DFT results

We ran GGA-PBE on NbW (110) (space group No. 67) (9.2 Å thick) and found that its work function is 3.96 eV. When MoCoSi (100) (space group No. 62) (12.1 Å thick) is calculated with GGA-PBE, the work function is 4.80 eV. When a 2D sheet of BaSrHf2Se12 is calculated with GGA-PBE (remark: doubtful), the work function is 6.03 eV. In experiments on Fe2B (I4/mcm), the work function is 3.3 eV. We ran DFT-LDA on the (101) surface of Fe2B (space group I4/mcm) (7.9 Å film) and found that its work function is 4.81 eV. We ran r²SCAN on Cu3Au-type La$_3$In (111) (5.9 Å thick) and found that its work function is 3.11 eV. When a thin film exposing the (100) face of YScN$_2$ (slab thickness ca. 8 Å, Miller indices {110} referred to the underlying cubic lattice) is calculated with GGA-PBEsol, the work function is 2.48 eV. We ran PW91 on NiAs-type vanadium phosphide (10$\bar{1}$0) (space group No. 194) (5.4 Å thick) and found that its work function is 4.71 eV. Measurements on C (graphene monolayer, P63/mmc) find a work function of 4.4 eV (monolayer, UPS). We ran DFT-LDA on an ultrathin sheet of carbon (C) (space group No. 69) (1-layer) and found that its work function is 4.49 eV. When NiAs-type chromium monotelluride (10$\bar{1}$0) (space group No. 194) (14.0 Å thick) is calculated with GGA-PBEsol, the work function is 4.55 eV. When a substitutional O atom in a sheet of phosphorus (P) (biaxially strained in plane by +0.8%, doped at 1 in 32) is calculated with GGA-PBE (remark: doubtful), the work function is 4.77 eV. We ran revPBE+D3(BJ) on SrCdSi$_3$ (100) (space group No. 107) (9.3 Å thick) and found that its work function is 3.41 eV. When an ultrathin sheet of HfSeTe is calculated with GGA-PBE (remark: doubtful), the work function is 4.71 eV. When a neutral Ga vacancy in a sheet of GaS (36-atom cell) is calculated with GGA-PBE (remark: doubtful), the work function is 6.36 eV. We ran GGA-PBEsol on SbSe$_3$ (100) (space group No. 123) (5.8 Å thick) and found that its work function is 5.42 eV. We ran r²SCAN on the (010) surface of NbW3 (space group Cmmm) (4.5 Å film) and found that its work function is 4.58 eV. We ran RPBE on TaNbAsP (100) (space group No. 44) (8.4 Å thick) and found that its work function is 4.24 eV.